Calculated properties

crystal	symmetry	measured	theory	result
Mg4AuZn3	R-3m	-	r2SCAN	mean Bader basin volume (Mg) 6.1 Å³; mean Bader basin volume (Au) 34.9 Å³; mean Bader basin volume (Zn) 26.4 Å³
Ag2Se	Cmcm	Ag2Se (P212121): formation enthalpy -43 kJ/mol, or -0.15 eV/atom (298 K, thermochemical tables)	r2SCAN	formation energy -0.11 eV/atom